Simulation summary

CoGeLaN (No. 129), neutral interstitial oxygen (O_i), 32-site supercell by OFR2 -> near-Fermi-level density of states (DOS, window half-width ≈ 0.4 eV) 0.401 states/eV per atom
Hf6P2Pt (No. 189), (10-10) face, film 12.7 angstroms in thickness by WC -> near-Fermi-level density of states (DOS, window half-width ≈ 0.2 eV) 0.898 states/eV per atom
GaPtV6 (No. 200) by r2SCAN+D3(BJ)-ATM -> near-Fermi-level density of states (DOS, window half-width ≈ 0.4 eV) 1.117 states/eV per atom
In2LaPd8 (No. 2), (010) face, film 12.3 angstroms in thickness by r2SCAN+SOC -> work function 4.55 eV
HgPd (No. 198) by r2SCAN meta-GGA -> volume per atom 18.1 Å^3/atom [experimental value: HgPd (P4/mmm): volume = 16.95 Å³/atom (diffraction)]
Au2Cu8Si (No. 12), (100) face, film 19.0 angstroms in thickness by HISS -> work function 4.46 eV
C2CrTa (No. 123), (110) face, film 4.3 angstroms in thickness by HISS (remark: doubtful) -> spin polarization P close to the Fermi level 50.67 %, largest atomic spin magnetic moment 2.577 μ_B
AgAu3Ta8 (No. 1) by EAM (force field) (remark: doubtful: it relaxed to a cell whose proportions differ from the given one's by over 8%) -> volume per atom 18.3 Å^3/atom
BaNi2O6Sr (No. 187) by HSE06 hybrid DFT -> volume per atom 12.6 Å^3/atom
AgCsSe3U (No. 63), (110) face, film 8.1 angstroms in thickness by GGA-PBEsol -> net magnetic moment μ 0.33 Bohr magnetons per atom
CrH6MgRb2 (No. 164) by HSE06 hybrid DFT -> D_calc 2.613 g/cm^3, mean nearest-neighbor separation 2.052 Å, cell length a 6.089 Å, c lattice constant 5.013 Å, mean bond length at the Rb site for 18-fold coordination 3.360 Å
Au2Pd5Sb (No. 139), (100) face, film 8.2 angstroms in thickness by r2SCAN meta-GGA -> work function 4.93 eV
AgTa8 (No. 139) by r2SCAN meta-GGA -> computed band gap 0.00 eV
Ag8Ge (No. 139), (100) face, film 8.6 angstroms in thickness by HSE06 hybrid DFT (remark: doubtful: it includes the strain energy of another functional's geometry) -> surface energy σ 0.88 J m-2
B7N4P3 (No. 8), ultrathin sheet, number of layers: 1 by HSE06+D3 -> IP 4.81 eV
ilmenite-type magnesium metatitanate, carbon at the oxygen position (C_O), site fraction 1/24 by r2SCAN meta-GGA -> ΔE_sub 9.11 eV